Calculated properties

Crystal  Space group  Method  Remark  Result  expt.
AuInTe2  Ibam  HSE06  -  calculated minimum vertical gap between the valence and conduction bands 1.28 eV  -
K3As  P63/mmc  HSE06  -  calculated minimum vertical gap between the valence and conduction bands 0.79 eV  -
Zn2SiS4  I-42m, no. 121  r²SCANh  -  calculated minimum vertical gap between the valence and conduction bands 4.41 eV; ρ 3.29 g/cm³; E_compound − E_competing phases 6 meV/atom  -
Ba3Cu2Cd2Sb4  P-3m1  HSE06  -  calculated minimum vertical gap between the valence and conduction bands 0.77 eV  -
BaTa2Se4  Cmm2  HSE06  -  calculated minimum vertical gap between the valence and conduction bands 0.99 eV  -
praseodymium(III) oxide  R-3c, no. 167  HSE06  4f levels left out  calculated minimum vertical gap between the valence and conduction bands 5.54 eV  -
BaLu2NiO5  Immm  HSE06  -  calculated minimum vertical gap between the valence and conduction bands 3.91 eV  -
zabuyelite (lithium carbonate)  C2/c, no. 15  HSE06  -  calculated minimum vertical gap between the valence and conduction bands 7.33 eV  optical gap = 7.5 eV (roughly, between 7.1 and 7.6 eV by the onset's assumed shape, at 295 K, by reflection electron energy loss spectroscopy)
CaBeF4  I41/amd  r2SCAN  -  calculated minimum vertical gap between the valence and conduction bands 8.95 eV  -
LaCuSnS3 (lanthanum copper tin sulfide)  P2_1/m, no. 11  HSE06  -  calculated minimum vertical gap between the valence and conduction bands 1.28 eV  -
LaInBr4 (lanthanum indium bromide)  I4_1/amd, no. 141  HSE06  -  calculated minimum vertical gap between the valence and conduction bands 3.32 eV  -
cotunnite tantalum oxynitride  -  HSE06  -  calculated minimum vertical gap between the valence and conduction bands 3.40 eV; ρ 12.46 g/cm³; E_compound − E_competing phases 275 meV/atom  TaON (C2/m): smallest direct gap = 2.59 eV (powder, optical)
TlAgI2 (thallium silver iodide)  I4/mcm, no. 140  HSE06+D3  -  calculated minimum vertical gap between the valence and conduction bands 1.86 eV; ρ 7.43 g/cm³; E_compound − E_competing phases -8 meV/atom  -
iron oxybromide  Pmmn, no. 59  r²SCAN+U  -  calculated minimum vertical gap between the valence and conduction bands 1.68 eV  -
boron thiophosphate  I222, no. 23  HSE06  -  calculated minimum vertical gap between the valence and conduction bands 3.27 eV  BPS4 (alloy, Ibam): band gap = 3.3 eV (UV-vis-NIR spectroscopy)
CdPbPo2  P212121  HSE06  -  calculated minimum vertical gap between the valence and conduction bands 0.97 eV  -